Crystal; Symmetry; System; Theory; Remark; Result; experimental value
MgCu₂SiSe₂Te₂; Fmm2, #42; -; GGA-PBEsol; -; theoretical band gap 0.52 eV; -
GeSiC2; P-6m2; -; GFN1-xTB (tight binding); doubtful: it relaxed to a cell whose proportions differ from the given one's by over 8%; volume 18.2 Å³/atom; -
Zr4GeC2S; P-6m2; -; r²SCAN; -; density of states within about 0.2 eV of the Fermi level 0.361 states/eV per atom; -
BiZnAg; C2/m, #12; -; HSE; -; lowest optical phonon at the zone centre (negative if imaginary) 39.22 cm⁻¹; -
Pb₃Sn₂Se₂Te₃; R3m, #160; -0.8% uniaxial strain parallel to [11̄00]; DFT-LDA; -; volume 29.3 Å³/atom; -
Ba2SbNbO6; C2/m; -; r²SCAN; -; formation energy -2.66 eV/atom; -
Cs₂AsOF₅; I4mm, #107; -; r²SCAN; -; mean electron effective mass 0.80 m_e; -
GaRbO₂; I4̄2d, #122; -; evGW0@PBEsol; -; theoretical band gap 5.47 eV; -
AlCo₂FeC; P4/mmm, #123; (100) plane strained biaxially by -1%; HSE; doubtful: the reference from which the result counts may be unsound; "energy relative to the unstrained cell -23.91 meV/atom; mean in-plane stress, positive in tension -6.595 GPa"; -
LiAuCaGe₂; I4̄m2, #119; -; r²SCAN; -; formation energy -0.58 eV/atom; -
Sr₂Ba₂P₂O; I4/mmm, #139; -; GGA-PBEsol; -; mean electron effective mass 0.19 m_e; -
PtS; P4₂/mmc, #131; -; GFN1-xTB (tight binding); doubtful: it relaxed to a cell whose proportions differ from the given one's by over 8%; volume 18.6 Å³/atom; volume = 18.36 Å³/atom (diffraction)
NbLi₂PO₆; R3̄, #148; -; GGA-PBEsol; -; static dielectric constant 66.3; -
Al₅InP₄Sb₂; P3m1, #156; -; PBEsol+D3(BJ); -; density of states within about 0.4 eV of the Fermi level 0.110 states/eV per atom; -
HfVB4; Pmma; 2 + 2 superlattice; PET-OMat-S (machine-learned potential); -; "shear modulus (Hill average) 221.6 GPa; Young's modulus (Hill average) 517.8 GPa; Poisson's ratio (Hill average) 0.168; longitudinal speed of sound in a polycrystal 8.137 km/s; transverse speed of sound in a polycrystal 5.139 km/s; elastic Debye temperature 809.6 K"; -
Al₂GaN₃; P6₃mc, #186; (0001) plane strained biaxially by +1%; HSE06+BSE; -; refractive index at 589 nm with excitons 2.279; Al2GaN3 (alloy, P63mc): refractive index = 2.174 (film, in the basal plane, prism coupling at 632.8 nm)
Ir2TiAl4; R-3m; -; HSE; -; density of states within about 0.2 eV of the Fermi level 0.231 states/eV per atom; -
Y3PS2; Immm; -; HSE; -; formation energy -2.16 eV/atom; -
Bi₆Pt₅Ca; R32, #155; -; HSE; -; theoretical band gap 0.00 eV; -
Hg₆MgTe₇; R3m, #160; +1.6% uniaxial deformation along [0001], cell otherwise fixed; GGA-PBEsol; -; theoretical band gap 0.00 eV; -
FeAuF6; R-3; on the lattice of RuAuF6; vdW-DF-C09; -; net magnetic moment 0.38 μB/atom; -
RbCsSe; F4̄3m, #216; -; RS-DDH; -; theoretical smallest direct gap 3.950 eV; -
Fe5Ir; Cmmm; -; HSE; without LO-TO splitting; highest zone-center phonon frequency 295 cm-1; -
Ba2CaS3; P-3m1; -; GGA-PBEsol; -; static dielectric constant 14.0; -